Computed values

2H-MoTe$_2$ in P6$_3$/mmc, biaxial ε$_∥$ = -1%, (0001) plane | DFT-LDA (remark: without LO-TO splitting) | top optical phonon: 294 cm⁻¹ [measured: unstrained MoTe2 (P63/mmc): highest zone-centre phonon 290 cm⁻¹ (micro-Raman)]